Q: What does a fit to the RPA's screening (on r²SCAN's bands) give for O2Se in No. 176?
A: The inverse range of the screening is 1.26 Å⁻¹.

Task: estimate the DFT (r2SCAN) result for La9O24Sc7 in No. 2.
Answer: formation energy -3.77 eV/atom

Task: estimate the hybrid DFT (HSE06) result for CaO5Tl8 in No. 166 (carriers: both) (remark: or more).
Answer: electron mass in HSE06, in the heaviest direction 50 mₑ

Task: estimate the DFT (r2SCAN) result for Ge3MnO8 in No. 71 (temperature: 300) (remark: without scattering by spins).
Answer: lattice thermal conductivity in its best direction at 300 K by the Boltzmann equation in r2SCAN 50.75 W/(m K), mean lattice thermal conductivity with one isotope of each element at 300 K by the Boltzmann equation in r2SCAN 40.90 W/(m K), lattice thermal conductivity along a at 300 K by the Boltzmann equation in r2SCAN 50.75 W/(m K), lattice thermal conductivity along b at 300 K by the Boltzmann equation in r2SCAN 32.14 W/(m K) and lattice thermal conductivity along c at 300 K by the Boltzmann equation in r2SCAN 34.90 W/(m K)

Q: What does DFT (r2SCAN) give for a (311)-oriented In2NZr6 surface in No. 225?
A: The surface energy is 1.75 J/m2.

Q: What does DFT (r2SCAN) give for Ba2CuNi2 in No. 64?
A: The net magnetic moment is 0.00 μB/atom.

Task: estimate the hybrid DFT (HSE06) result for Se2Si in No. 122.
Answer: formation energy -0.50 eV/atom
Experimentally, Se2Si (Ibam) has a formation enthalpy of -180 kJ/mol, or -0.61 eV/atom (298 K, thermochemical tables).

Task: estimate the Meep, on r²SCAN with the gap of HSE06 result for BaGeN2 in No. 64.
Answer: wire-grid extinction ratio at 193 nm 36.5 dB and wire-grid transmittance at 193 nm 23 %

Q: What does DFT (r2SCAN) give for Ti6CuCd in Pm-3?
A: The largest atomic moment is 0.41 μB, the magnetisation is 0.00 T, the size of the spin polarisation at Fermi level is 0.00 % and the lead of parallel spins over the best other order is -9 meV per magnetic atom.

Task: estimate the hybrid DFT (HSE06) result for O6SiZn4 in No. 122.
Answer: formation energy -1.90 eV/atom

Q: What does DFT (r2SCAN) give for AgScSe2 in No. 164 (carriers: holes, per-atom: 0.05)?
A: The superconducting temperature with 0.05 holes per atom in r2SCAN is 0.1 K, the superconducting temperature by anisotropic theory with 0.05 holes per atom in r2SCAN is 0.1 K, the electron-phonon coupling λ with 0.05 holes per atom in r2SCAN is 0.34 and the logarithmic mean energy of the phonons that couple with 0.05 holes per atom in r2SCAN is 7.8 meV.

Q: What does hybrid DFT (HSE06) give for CdCsDyTe3 in No. 63 (remark: 4f levels left out)?
A: The calculated band gap is 2.19 eV.

Task: estimate the r²SCAN+rVV10 result for SSeW in No. 160.
Answer: density 8.46 g/cm³, energy above competing phases 8 meV/atom and cohesive energy 5.48 eV/atom

Q: What does DFT (r2SCAN) give for LiN in No. 62?
A: The bulk modulus is 72 GPa.

Task: estimate the DFT (r2SCAN) result for H9Li4Ta in No. 146.
Answer: net magnetic moment 0.00 μB/atom

Task: estimate the DFT (r2SCAN) result for Mn2Ti Laves phase.
Answer: largest atomic moment 2.85 μB, magnetisation 0.00 T and size of the spin polarisation at Fermi level 0.00 %

Task: estimate the hybrid DFT (HSE06) result for Al4As5Ga in No. 160.
Answer: formation energy -0.58 eV/atom

Q: What does strained cells' stresses (r²SCAN+rVV10) give for chalcopyrite AgGaTe2 (temperature: 600, bands: hse06, carriers: holes, doping: 19)?
A: The longitudinal modulus, as AMSET was given it is 73 GPa.

Q: What does r²SCAN+rVV10 give for Pb3SbTe2 in Immm?
A: The width of the hyperbolic range of photon energy is 0.21 eV, the chroma C* is 5, the lightness L* is 86, the redness a* is -3, the yellowness b* is -4 and the least plasma energy over polarisations is 2.95 eV.

Task: estimate the DFT (r2SCAN) result for In2O7SbY in No. 74.
Answer: density 6.63 g/cm³ and cohesive energy 5.09 eV/atom

Q: What does r²SCAN+rVV10 give for Ba3O4Pd in No. 63?
A: The density is 6.34 g/cm³, the energy above competing phases is 91 meV/atom and the cohesive energy is 5.12 eV/atom.

Q: What does DFT (r2SCAN) give for chalcopyrite-type N2NaP?
A: The formation energy is -0.80 eV/atom.

Task: estimate the hybrid DFT (HSE06) result for GeO8Ti3 in No. 115.
Answer: calculated least direct gap 3.99 eV, density 4.29 g/cm³ and energy above competing phases 29 meV/atom

Task: estimate the DFT (r2SCAN) result for LiCoPd2Be14 in P3m1 (spin-orbit: if heavy).
Answer: phonon-limited resistivity at 300 K along the best direction in r2SCAN, with any correction for spin-orbit coupling 15.30 μΩ cm, ratio of the highest to the lowest resistivity by direction in r2SCAN, with any correction for spin-orbit coupling 1.62, phonon-limited resistivity at 77 K by Ziman's formula in r2SCAN, with any correction for spin-orbit coupling 0.88 μΩ cm, rise of the phonon-limited resistivity with temperature at 300 K 0.504 % per K, Drude lifetime of the electrons at 300 K in r2SCAN, with any correction for spin-orbit coupling 17.7 fs and plasma energy in r2SCAN, with any correction for spin-orbit coupling 3.96 eV

Q: What does r²SCAN, of the electrons alone, at long wavelengths give for LuO4P in No. 63?
A: The birefringence is 0.077 and the refractive index is 1.777.
In experiments on LuO4P (I41/amd), the refractive index is 1.855 (at 589 nm, along c).

Q: What does r²SCAN+rVV10 give for S2TeY2 in No. 71?
A: The shear modulus is 25 GPa and the Young's modulus is 65 GPa.

Q: What does r²SCANh give for As2Zn in No. 33?
A: The calculated least direct gap is 1.92 eV, the calculated band gap with spin-orbit coupling is 1.74 eV, the density is 5.12 g/cm³ and the energy above competing phases is 6 meV/atom.
When As2Zn (P21/c) is measured, the band gap is 0.98 eV (300 K, exciton line in transmission plus binding energy). When As2Zn (monoclinic, P21/c) is measured, the band gap is 1.05 eV (exciton optical spectroscopy). When As2Zn (orthorhombic) is measured, the density is 5.08 g/cm³.

Task: estimate the DFT (r2SCAN) result for GaO3Sc in No. 185.
Answer: bulk modulus 198 GPa

Task: estimate the r²SCAN+rVV10 result for As2LiO6 in No. 12.
Answer: volume 9.7 Å³/atom

Task: estimate the DFT (r2SCAN) result for AlP2Tl in No. 122.
Answer: formation energy -0.29 eV/atom

Q: What does r²SCAN+rVV10 give for InTe in No. 194 (temperature: 300)?
A: The lattice thermal conductivity in its best direction at 300 K by the Boltzmann equation in r2SCAN is 7.70 W/(m K), the mean lattice thermal conductivity with one isotope of each element at 300 K by the Boltzmann equation in r2SCAN is 5.66 W/(m K), the share of the heat-carrying phonons' scattering that is by four-phonon collisions at 300 K by the Boltzmann equation in r2SCAN is 18.3 %, the free path beyond which half of the heat is carried at 300 K by the Boltzmann equation in r2SCAN is 104.5 nm, the lattice thermal conductivity along a at 300 K by the Boltzmann equation in r2SCAN is 7.70 W/(m K) and the lattice thermal conductivity along b at 300 K by the Boltzmann equation in r2SCAN is 7.70 W/(m K).
In the lab, InTe (I4/mcm) shows a thermal conductivity of 1 W/(m K) (300 K).

Task: estimate the DFT (PBEsol) result for Li2N4YZr2 in No. 166.
Answer: shear modulus 134 GPa and Young's modulus 317 GPa